First-principles data

V4Mo [#166], at 12 GPa by TM => cell volume per atom 13.0 Å3/atom
Rb2FCl [#166] by SevenNet-0 (machine-learned potential) => cell volume per atom 30.1 Å3/atom
Pb2Se3S [#42] by PET-MAD-S 1.6 (machine-learned potential) => cell volume per atom 26.6 Å3/atom
CsAgH2I4 [I422] by DFT (PBEsol) => cell volume per atom 32.1 Å3/atom
Zn3SnSe4 [#121] by AM05 => cell volume per atom 25.8 Å3/atom
Zr3RuZn2 [#123] by DFT (r2SCAN) => cell volume per atom 18.0 Å3/atom
scheelite-type barium molybdate(VI) by optB86b-vdW => cell volume per atom 16.6 Å3/atom; vs observed: volume 16.67 Å³/atom (298 K, diffraction)
Zr2TiCu [#123], +1% biaxial strain in the (100) plane by hybrid DFT (HSE06) => cell volume per atom 19.1 Å3/atom
K3Mg2BiO6 [#12] by DFT (r2SCAN) => cell volume per atom 13.6 Å3/atom
VMoSSe3 [#156] by rVV10 => cell volume per atom 20.4 Å3/atom
Cu2ZnGeTe3S [Cm], +2.4% uniaxial strain along [010] by DFT (PBEsol) => cell volume per atom 24.5 Å3/atom
RbCs4F5 [C2/m] by PET-MAD-S 1.6 (machine-learned potential) => cell volume per atom 26.2 Å3/atom